Computed values

formula  space group  case  theory  remark  result  experiment
AlGa3In2Sb6  P3m1  S_Sb (site 6 of 6), 1 of 18 replaced  MACE-MPA-0 (machine-learned potential)  -  substitution energy -0.30 eV  -
2H-CdI2  P-3m1  -  PBE+D3(BJ)  -  a-axis lattice constant 4.243 Å; lattice parameter c 6.819 Å; density 5.719 g/cm³; mean NN distance 2.999 Å; average interlayer spacing 6.819 Å  a = 4.24 Å (CdI2 type), density 5.67 g/cm³ (α (C6))
rock-salt BaS  -  -  SevenNet-l3i5 (machine-learned potential)  -  cell volume per atom 33.7 Å^3/atom  volume 32.58 Å³/atom (diffraction)
HfO2  Pbca  -  r²SCAN  -  a-axis lattice constant 5.162 Å; unit cell dimension b 5.293 Å; lattice parameter c 10.14 Å  a = 5.06, b = 10.017, c = 5.228 Å (diffraction, on the paper's own axes)
AlBN2  P3m1  -  HSE06@PBE  -  calculated maximum gap around the Fermi energy 5.567 eV; calculated E_LUMO − E_HOMO 5.567 eV  -
(0 1 0) NO2SrTa surface  Pmc21  11.5 Å slab  PBEsol  -  surface energy per unit area 1.83 J/m²  -
(0 1 0) Ge5SSe2Te2 surface  Cm  6.0 Å slab  PBEsol  doubtful: the cell's symmetry or starting geometry may have kept it from a lower structure  ionisation energy 4.83 eV  -
As3Ga2In3Sb2  R3m  -  PET-OMat-S+D3(BJ) (machine-learned potential)  -  bulk modulus B_0 51 GPa  -
TiSnS4  Imma  -  PBE+rVV10L  doubtful: it includes the strain energy of another functional's geometry  formation energy per atom -0.85 eV per atom  -
CrCuSe2  R3m  -  r²SCAN  -  net magnetization 0.75 μB per atom  -
BiNbS2Se2  Pm  ultrathin sheet, 2 layers thick  PBE+D3(BJ)  -  calculated minimum direct energy gap 0.284 eV  -
NbRu4TaTi2  R-3m  Ru_Ta (q = 0), periodic cell with 32 atoms  r²SCAN  -  density of states within about 0.4 eV of the Fermi energy 0.720 states/eV per atom  -
AlGaIn2O6  R3  -  SevenNet-l3i5 (machine-learned potential)  -  formation energy per atom -1.96 eV per atom  -
C4CaMg  Cm  V_C (q = 0) (site 4 of 4), periodic cell with 24 atoms  PBE0@PBE  -  calculated maximum gap around the Fermi energy 2.322 eV; calculated E_LUMO − E_HOMO 2.322 eV; M_tot per cell 2 μ_B; maximum spin magnetic moment on a single atom 0.468 μ_B  -
FeAl  Pm-3m  (110) surface, 6.0 Å film  PBEsol  -  mean NN distance 2.451 Å; distance between the top and bottom atomic planes of the slab 4.268 Å; minimum interatomic distance 2.434 Å  -
(11-20) As5Ga2In3 surface  R3m  8.4 Å slab  r²SCAN  -  surface energy per unit area 0.55 J/m²  -